Computed values

[GGA-PBEsol] Sn3Se4 (C2/m, No. 12): density of states within about 0.2 eV of the Fermi level = 0.387 states/eV per atom, shear modulus (Hill average) = 13.76 GPa, Young's modulus (Hill average) = 37.30 GPa, Poisson's ratio (Hill average) = 0.356, longitudinal speed of sound in a polycrystal = 3.243 km/s, transverse speed of sound in a polycrystal = 1.534 km/s
[HSE] SrMg2Sn2 (I4/mmm, No. 139), -1.2% strain applied along the [110] axis: lowest optical phonon at the zone centre (negative if imaginary) = 40.95 cm⁻¹
[MN15-L] MoO3 (P6322): calculated smallest direct gap = 1.063 eV; vs expt.: MoO3 (orthorhombic alpha-MoO3, Pnma): smallest direct gap = 3.2 eV (nanostructure, diffuse reflectance spectroscopy)
[rMS-RPBEl] Co6ZnGaSn4 (P6/mmm, No. 191): calculated band gap = 0.00 eV
[PBEsol+DMFT] LaNiAl3 (I-4m2): calculated band gap = 0.00 eV
[GGA-PBEsol] Sn2SiGe3 (Cm, No. 8): volume = 25.9 Å³/atom
[GGA-PBEsol] NaSrCdBi (F-43m): bulk modulus = 28 GPa
[GGA-PBEsol] TiRu2In (Fm-3m, No. 225): lowest optical phonon at the zone centre (negative if imaginary) = 161.2 cm⁻¹, electron-phonon coupling constant λ = 0.556, electrons' mean free path at 300 K = 3.278 nm
[LDA] BaAg3Pb (I4mm): energy of formation = -0.18 eV/atom
[GGA-PBEsol] SrRhSn (P4/nmm, No. 129), +3% strain applied along the [110] axis: lowest optical phonon at the zone centre (negative if imaginary) = 71.37 cm⁻¹
[r²SCAN] HfTaB4 (P6/mmm, No. 191): density = 11.78 g/cm³, mean distance to the nearest neighbour = 2.021 Å, lattice constant a = 3.112 Å, lattice constant c = 6.769 Å, mean distance from the Ta site to its 12 nearest neighbours = 2.441 Å
[PET-OMat-S (machine-learned potential)] ordered In0.5Ga0.5P0.5Sb0.5 (Pmn21, No. 31) (remark: metallic, and in good metals electrons carry most of the heat; the lattice part leaves out scattering by electrons, so may be too high): mean lattice thermal conductivity at 300 K = 8.498 W/(m K), mean lattice thermal conductivity at 300 K with a single isotope of each element = 8.564 W/(m K)
[r2SCAN+D3(BJ)] Sn3Se4Te2 (P-3m1), +1.6% uniaxial strain along [11-20]: volume = 28.4 Å³/atom
[HISS] ordered Mg0.25Cd0.25Hg0.5S (I-42m, No. 121): lowest optical phonon at the zone centre (negative if imaginary) = 34.85 cm⁻¹
[LDA] ZrPd6Pt2 (Immm, No. 71): density of states within about 0.4 eV of the Fermi level = 0.891 states/eV per atom
[HSE] Ti2WAl3 (P2/m, No. 10): density of states within about 0.4 eV of the Fermi level = 0.487 states/eV per atom, highest zone-centre vibration of the computed cell = 358.0 cm⁻¹
[r²SCAN] ilmenite ZnSnO3, +3% (0001) biaxial strain (remark: without LO-TO splitting): top optical phonon = 599 cm-1
[r²SCAN] AuCuF6 (R-3), +1.5% shear strain between [0001] and [11-20]: mean distance to the nearest neighbour = 1.950 Å, shortest distance from Cu to its first shell of neighbours = 1.939 Å, longest distance from Cu to its first shell of neighbours = 1.947 Å
[AM05] Ti2Ru3IrAl2 (I-4m2): density of states within about 0.2 eV of the Fermi level = 0.522 states/eV per atom
[PET-MAD-S 1.6 (machine-learned potential)] LiF3 (R-3m): energy of formation = -1.33 eV/atom
[GGA-PBEsol] marcasite FeTe2 (Pnnm) (remark: without LO-TO splitting): top optical phonon = 278 cm-1
[GGA-PBEsol] W2IrNi (Pmmm, No. 47) (remark: without LO-TO splitting): top optical phonon = 242 cm-1
[PET-OMat-S (machine-learned potential)] ZrTiNSe (R3m, No. 160): energy of formation = -1.42 eV/atom
[r2SCAN+D3(BJ)] Sr2Ag2AsPO8 (Amm2, No. 38): energy of formation = -2.11 eV/atom